Simulation summary

Within r2SCAN, orthorhombic KCuS (Pnma, No. 62) is found to have a volume of 29.9 Å³ per atom. Within PBE0, rhombohedral Ba₂LaOsO₆ (R-3, No. 148) is found to have a volume of 15.7 Å³ per atom. tetragonal PbThOSe₂ (P4/nmm, No. 129) was studied in r2SCAN+rVV10, where its volume equals 22.6 Å³ per atom. Within HSEsol, Cd2SiTe4 (P-42m) is found to have a volume of 32.8 Å³ per atom. Within r2SCAN, RbKSn2 (C2/c) is found to have a volume of 42.2 Å³ per atom. Within PBE, orthorhombic CaTe₂ (Pnnm, No. 58) is found to have a volume of 37.7 Å³ per atom. Within r2SCAN, FrFeCoAs2 (P4/nmm) is found to have a volume of 23.4 Å³ per atom. tetragonal Ba₃FeRuO₇ (I4mm, No. 107) was studied in r2SCAN+U, where its volume equals 14.6 Å³ per atom. Within HSE06, tetragonal KFePdF₆ (P4mm, No. 99) is found to have a volume of 15.6 Å³ per atom. tetragonal LiFeS₂ (I-42d, No. 122) was studied in r2SCAN, where its volume equals 19.7 Å³ per atom. rhombohedral Cr₂NiAs₃ (R-3c, No. 167) was studied in r2SCAN, where its volume equals 15.9 Å³ per atom. Within r2SCAN+D4, Cd(OH)2 (Pna21) is found to have a volume of 9.9 Å³ per atom. In the lab, Cd(OH)2 (Cm) shows a volume of 9.85 Å³/atom (diffraction). Within HSE06+D3, monoclinic Tl₅Lu₃Y₂O₁₀ (C2/m, No. 12) is found to have a volume of 16.3 Å³ per atom. Within PBE, Cs2NaGdCl6 (Fm-3m) is found to have a volume of 32.9 Å³ per atom. Within r2SCAN, trigonal Li₂SiTeO₆ (P-31c, No. 163) is found to have a volume of 9.8 Å³ per atom. orthorhombic BaPdSb (Pnma, No. 62) (spin polarisation off) was studied in r2SCAN, where its volume equals 27.1 Å³ per atom. rhombohedral CoWCl₅ (R3m, No. 160) was studied in r2SCAN+U+rVV10, where its volume equals 28.3 Å³ per atom. CaEuN2 (C2/m) was studied in r2SCAN, where its volume equals 17.4 Å³ per atom. Within r2SCAN+rVV10, PaUO4Cl2 (P-1) is found to have a volume of 19.3 Å³ per atom. Within r2SCAN, trigonal Rb₂GeF₆ (P-3m1, No. 164) is found to have a volume of 15.7 Å³ per atom. Measurements on Rb2GeF6 (P-3m1) find a volume of 15.61 Å³/atom (diffraction). Within r2SCAN, hexagonal Sc₆BeP₂ (P-62m, No. 189) is found to have a volume of 19.0 Å³ per atom. trigonal MgB₂C₂ (P-3m1, No. 164) was studied in PBE, where its volume equals 7.5 Å³ per atom. orthorhombic Co₂SiO₄ (Pnma, No. 62) was studied in r2SCAN+U, where its volume equals 10.6 Å³ per atom. When Co2SiO4 (Pnma) is measured, the volume is 10.62 Å³/atom (diffraction). Within r2SCAN+U, VTcCl6 (R-3) is found to have a volume of 22.0 Å³ per atom. orthorhombic InNbO₄ (Pnc2, No. 30) was studied in r2SCAN+U, where its volume equals 12.2 Å³ per atom. When InNbO4 (P2/c) is measured, the volume is 11.96 Å³/atom (diffraction). monoclinic Li₂Ni₂TiO₅ (Cm, No. 8) was studied in r2SCAN+U, where its volume equals 9.0 Å³ per atom. Within r2SCAN+rVV10, tetragonal Cs₂BaBr₄ (P-4, No. 81) is found to have a volume of 38.6 Å³ per atom. Within r2SCAN+rVV10, hexagonal Sr(SeH)Br (P6₃mc, No. 186) is found to have a volume of 29.3 Å³ per atom. Within r2SCANh, trigonal Li₂ZrN₂ (P-3m1, No. 164) is found to have a volume of 10.1 Å³ per atom. cubic K₇LiSi₈ (Pa-3, No. 205) was studied in r2SCAN, where its volume equals 30.5 Å³ per atom. Within r2SCAN+rVV10, tetragonal BaSr(O₂)₂ (P4/mmm, No. 123) is found to have a volume of 15.1 Å³ per atom. cubic Li₂MgBi (Fm-3m, No. 225) was studied in r2SCAN, where its volume equals 20.8 Å³ per atom.